Computed values

HfTiC2 [Pmmn] | PBEsol | ΔE$_{f}$ -0.9 eV per atom
In$_{2}$CO$_{3}$ [P6$_{3}$/mcm] | PBEsol | atomic volume 16 Å^3/atom
V$_{3}$InN$_{4}$ [Pm$\bar{3}$m] | r2SCAN (remark: not the ground state) | N(E) within ~0.2 eV of E$_{F}$ 0.671 states/eV per atom | spin polarisation in the vicinity of the Fermi level 76.47 % | largest on-site spin moment 1.422 μB
MgScLuO4 [Aem2], at 6 GPa | PBE0 | theoretical energy gap 6.2 eV
AgCu$_{2}$Sn [F$\bar{4}$3m] | PET-OMat-S (machine-learned potential) | atomic volume 16 Å^3/atom
Mg$_{2}$PbBr$_{6}$, two-dimensional structure | HSE06@PBE | theoretical energy gap 4.2 eV
KLi$_{7}$O$_{4}$ [P$\bar{4}$3m] | PBE+D2 | conduction-band effective mass 0.63 m0
ReSSe [P3m1] | PBE+D3(BJ) | bulk modulus 49 GPa
ZrSiC$_{2}$ [P6$_{3}$mc], +2.4% (0001) biaxial strain | TPSS | theoretical direct gap E$_{g}$,dir 1.003 eV
KAg$_{2}$PS$_{4}$ [I$\bar{4}$2m], P = 6 GPa | GW (G0W0 from PBE) | theoretical energy gap 1.9 eV; vs observed: KAg2PS4 (I-42m) at ambient pressure: band gap 2.92 eV (powder, optical absorption edge)
BAs, two-dimensional structure | PBEsol0 | theoretical energy gap 1.8 eV
InGaS$_{2}$, two-dimensional structure, with the lattice vectors of InGaSe$_{2}$ | r2SCAN+D3(BJ) (remark: doubtful) | E$_{vac}$ − E$_{VBM}$ 6.4 eV